With PBEsol, we obtain for a two-dimensional structure of HfSn3Se8 (hafnium tin selenide) (-1% in-plane biaxial strain) a theoretical energy band gap of 0.00 eV.
With r2SCAN, we obtain for YSc4GaN6 (yttrium scandium gallium nitride) (space group Cm, #8) ((100) in-plane biaxial strain of -0.5%) a cell volume per atom of 11.7 Å³/atom.
Calculations on chalcopyrite AgGaS2 (space group I-42d) with PET-OMAD-S (machine-learned potential) yield a lowest zone-center optical phonon frequency (negative if imaginary) of 35.23 cm⁻¹.
Calculations on the Ti-Nb-Ga compound TiNbGa2 (space group Pmmm, #47) ((001) in-plane biaxial strain of -1.5%) with LDA yield a lowest zone-center optical phonon frequency (negative if imaginary) of 102.8 cm⁻¹.
Calculations on Cr2MoO9 (chromium molybdenum oxide) (space group P4/mmm, #123) (P = 10 GPa) with PBEsol yield a unit-cell parameter a of 3.618 Å, a unit cell dimension c of 10.76 Å, a crystallographic density D_x of 4.054 g/cm³, a mean nearest-neighbour (NN) spacing of 1.786 Å, a d_min(Mo–first shell) of 1.809 Å and a longest Mo bond length in the first coordination shell of 1.872 Å.
With PBE, we obtain for a two-dimensional structure of ordered Hf0.5Zr0.5BiBr a vacuum work function of 4.26 eV.
With revPBE, we obtain for FeSi-type RuSi (space group P2_13, #198) a theoretical lowest direct bandgap of 0.331 eV. As measured, it has a band gap of 0.26 eV (electrical transport).
Calculations on TlI (space group Fm-3m) (+1% biaxial strain in the (001) plane) with PBE yield a cell volume per atom of 46.0 Å³/atom. When unstrained TlI (Pm-3m) is measured, the volume is 36.99 Å³/atom (diffraction).